First-principles data

compound; symmetry; system; theory; remark; result; experimental value
Cs3AgGe4; Pmmn; -; DFT-HSE06; -; calculated energy gap 1.40 eV; -
CsAgBr2; Cmcm; -; a fit to the RPA's screening (on r²SCAN's bands); -; screening wavenumber 1.22 Å⁻¹; -
KTlTe3; Imm2; -; DFT-r2SCAN; -; formation energy per atom -0.54 eV per atom; -
ZnBN; R-3m; -; r²SCAN+rVV10, for the best-conducting or the mean polarisation; -; "threshold energy for interband transitions to give ε″ = 1 (most conductive or averaged polarisation) 0.36 eV; energy ħω_pl of the lowest plasma resonance (highest-conductivity or mean polarisation) 1.86 eV"; -
CsLiZnSe2; I-4m2; -; r²SCAN+rVV10; -; "ρ 4.77 g/cm3; energy relative to competing phases -45 meV atom⁻¹; atomization energy per atom 3.18 eV per atom"; -
BaZnSb2; P2_1/m; -; r²SCAN+rVV10; -; formation energy per atom -0.76 eV per atom; -
RbF3; R-3m; -; PBE0; -; average volume per atom 17.5 A^3/atom; -
Na2CuAs; Cmcm; -; DFT-r2SCAN; without LO-TO splitting; highest-frequency Γ mode without LO–TO splitting 296 cm-1; -
PtSi4As2; Cm; -; r²SCAN+rVV10; -; formation energy per atom -0.24 eV per atom; -
Li2HgSiTe4; I-4; wavelength: 2090; at 2090 nm, r²SCAN carried to HSE06's gap by Miller's rule; -; "largest effective nonlinear optical coefficient d_eff under phase matching at 2090 nm 56.27 pm/V; phase-matched second-harmonic figure of merit d_eff²/n³ at a fundamental wavelength of 2090 nm 184.861 pm²/V²; powder SHG coefficient at 2090 nm 47.84 pm/V; d_max at 2090 nm for E(2ω) ∥ E(ω) 65.36 pm/V"; -
CaPtN; P-6m2; -; r²SCAN+rVV10; -; "ρ 7.07 g/cm3; energy relative to competing phases 140 meV atom⁻¹; atomization energy per atom 5.10 eV per atom; density of states at the Fermi energy 0.29 per eV per atom"; -
LaAlSi; I4_1md; -; r²SCAN, from the Fermi surface; -; directionally averaged Drude plasma energy 1.43 eV; plasma energy 1.49 eV (single crystal, 295 K, infrared reflectivity)
rock-salt barium telluride; -; -; r²SCAN+rVV10, averaged at 300 K; -; average effective mass of holes 0.64 m0; -
(PCl4)(SeCl5); P4/nmm; -; r²SCAN+D4; -; calculated Kane energy parameter of the lowest vertical band-to-band transition 0.00 eV; -
CuGaSi2As4; I-4; -; a calculation of effective masses (r²SCAN on HSE06's structure, without spin-orbit coupling); -; "minimum eigenvalue of the hole effective-mass tensor 0.27 m0; hole effective mass in the heaviest direction 0.38 m0; splitting between the top two valence bands at the VBM 0.11 eV; minimum energy separation to the next conduction band for states near the CBM 0.82 eV; smallest separation ΔE_min to the next band for near-edge hole states 0.06 eV; splitting between the spin-up and spin-down conduction band minima 0.00 eV"; -
Pt9Si; Cmmm; -; r²SCAN, from the optical spectrum; -; free-carrier plasma frequency ω_p 5.88 eV; -